DFT results

ordered ZnTe₀.₇₅Se₀.₂₅ [P4̄3m, cubic]
functional: PBE0@PBE
calculated bandgap: 2.67 eV

CuAu-ordered Ga₀.₅Al₀.₅As, -3.6% [001] uniaxial strain
functional: HSE06@PBE
calculated bandgap: 1.63 eV

beta-cristobalite silica [I4̄2d, tetragonal]
functional: HSE06@PBE
calculated bandgap: 7.72 eV
experiment: SiO2 (phase not stated): band gap = 9.0 eV (300 K)

wurtzite cadmium sulfide [P6₃mc, hexagonal], at a pressure of 1 GPa
functional: SCAN
calculated bandgap: 1.61 eV
experiment: CdS (P63mc) at ambient pressure: band gap = 2.4 eV (295 K)

NaInSe₂ [R3̄m, rhombohedral], at the lattice parameters of NaInS₂
functional: PBE0@PBE
calculated bandgap: 2.49 eV

rock-salt MgS [Fm-3m]
functional: HSE06@PBE
calculated bandgap: 3.90 eV

CaBe₂As₂ [P3̄m1, trigonal]
functional: r2SCAN+D3(BJ)
calculated bandgap: 0.96 eV

ordered Ga₀.₂₅Al₀.₇₅N [I4̄2m, tetragonal], (100) plane strained biaxially by -1.5%
functional: AM05
calculated bandgap: 3.18 eV
experiment: Ga0.25Al0.75N (alloy, wurtzite, P63mc): band gap = 5.25 eV (film, 300 K, deep-UV photoluminescence)

cubic boron arsenide
functional: GFN1-xTB (tight binding)
calculated bandgap: 1.25 eV
experiment: band gap = 1.82 eV (cubic (zinc blende), single crystal, 300 K, UV-visible absorption)

fcc calcium, at a pressure of 2 GPa
functional: optB88-vdW
calculated bandgap: 0.00 eV
experiment: Ca (fcc, Fm-3m) at ambient pressure: band gap = 0 eV (a metal, no gap)

hexagonal InGaO3 [P63/mmc], -0.8% uniaxial strain along [0001]
functional: PBEsol
calculated bandgap: 1.51 eV
experiment: unstrained InGaO3 (β-Ga2O3 type, C2/m): band gap = 3.3 eV (approximate)

NaNbSe₂ [P6₃/mmc, hexagonal]
functional: LAK
calculated bandgap: 0.78 eV

ordered CdS₀.₅Te₀.₅ [P3m1, trigonal]
functional: PBE0
calculated bandgap: 1.40 eV

zircon-type ScPO4 [I41/amd]
functional: PBE
calculated bandgap: 4.55 eV
experiment: optical gap = 7.5 eV (powder, exciton peak in VUV luminescence excitation spectrum)

cubic cesium potassium antimonide
functional: PBEsol
calculated bandgap: 1.05 eV
experiment: band gap = 1.0 eV

beta-BaCu₂S₂, (001) in-plane biaxial strain of +3%, no out-of-plane cell relaxation
functional: HSEsol
calculated bandgap: 1.18 eV
experiment: unstrained BaCu2S2 (α, Pnma): band gap = 2.3 eV

Cs2AgInCl6 double perovskite [Fm-3m]
functional: LDA
calculated bandgap: 0.60 eV

chalcopyrite lithium gallium telluride
functional: HSE06
calculated bandgap: 2.52 eV
experiment: band gap = 2.41 eV (chalcopyrite, single crystal, 298 K)

rock-salt BaO [Fm-3m], at 6 GPa
functional: LDA
calculated bandgap: 1.47 eV
experiment: BaO (NaCl structure, Fm-3m) at ambient pressure: band gap = 3.98 eV (2 K, direct, at X)

hexagonal cadmium telluride
functional: PBEsol
calculated bandgap: 0.68 eV
experiment: CdTe (P63mc): band gap = 1.47 eV (film, UV-Vis absorption)

rutile SnO2 [P42/mnm], -1% biaxial strain in the (001) plane
functional: PBE
calculated bandgap: 0.71 eV
experiment: unstrained SnO2 (rutile, P42/mnm): band gap = 3.5 eV

altaite (lead telluride), at a pressure of 1 GPa
functional: GLLB-SC
calculated bandgap: 1.26 eV
experiment: PbTe (rock salt, Fm-3m) at ambient pressure: band gap = 0.19 eV (4 K, earlier experiment)

K2NiF4-type barium orthostannate, +1.6% [001] uniaxial strain
functional: HSE06@PBE
calculated bandgap: 4.34 eV

SnAs [I4mm]
functional: PBEsol
calculated bandgap: 0.00 eV